CuAl2-type Ta$_{2}$Ni [I4/mcm], under biaxial strain of -3% in the (001) plane / r2SCAN / a-axis length: 6.003 angstrom / c: 4.953 angstrom / density: 15.65 g/cm^3 / ⟨d$_{NN}$⟩: 2.542 angstrom / minimum distance from Ni to its nearest neighbors: 2.476 angstrom / maximum first-shell Ni–neighbour separation r$_{max}$: 2.575 angstrom; vs measured: unstrained Ta2Ni (I4/mcm): a = 6.216, c = 4.872 Å (diffraction)
VRu$_{2}$ [Immm], under biaxial strain of -1.6% in the (100) plane / r2SCAN / a-axis length: 2.758 angstrom / lattice constant b: 3.617 angstrom / c: 7.998 angstrom / density: 10.54 g/cm^3 / ⟨d$_{NN}$⟩: 2.627 angstrom / minimum distance from Ru to its nearest neighbors: 2.627 angstrom
GaAlB$_{3}$N$_{5}$ [R3m], under an applied pressure of 10 GPa / r2SCAN / a-axis length: 2.774 angstrom / c: 34.25 angstrom / density: 4.349 g/cm^3 / ⟨d$_{NN}$⟩: 1.609 angstrom / minimum distance from N to its nearest neighbors: 1.492 angstrom / maximum first-shell N–neighbour separation r$_{max}$: 1.877 angstrom
PdCu$_{2}$ [C2/m], +2.4% [100] uniaxial strain / r2SCAN / a-axis length: 8.218 angstrom / lattice constant b: 3.732 angstrom / c: 5.212 angstrom / density: 10.13 g/cm^3 / ⟨d$_{NN}$⟩: 2.575 angstrom / minimum distance from Cu to its nearest neighbors: 2.563 angstrom
ScCuAl$_{2}$ [P4/mmm] / r2SCAN / a-axis length: 3.997 angstrom / c: 4.038 angstrom / density: 4.181 g/cm^3 / ⟨d$_{NN}$⟩: 2.827 angstrom
ordered Ge$_{0.25}$Si$_{0.75}$ [R$\bar{3}$] / r2SCAN / a-axis length: 9.506 angstrom / c: 5.803 angstrom / density: 3.442 g/cm^3 / ⟨d$_{NN}$⟩: 2.345 angstrom / minimum distance from Ge to its nearest neighbors: 2.431 angstrom / maximum first-shell Ge–neighbour separation r$_{max}$: 2.446 angstrom
Rb$_{2}$KInBr$_{4}$ [P2/m] / HSE06 / a-axis length: 8.356 angstrom / lattice constant b: 4.834 angstrom / c: 8.376 angstrom / density: 3.354 g/cm^3 / ⟨d$_{NN}$⟩: 3.388 angstrom / lattice parameter β (conventional cell): 109.4 deg
4H-silicon carbide [P6$_{3}$mc] / r2SCAN / a-axis length: 3.077 angstrom / c: 10.07 angstrom / density: 3.225 g/cm^3 / ⟨d$_{NN}$⟩: 1.884 angstrom / minimum distance from C to its nearest neighbors: 1.883 angstrom / maximum first-shell C–neighbour separation r$_{max}$: 1.894 angstrom; vs measured: a = 3.081, c = 10.085 Å (4H), density 3.22 g/cm³ (4H, 298 K, from lattice parameters)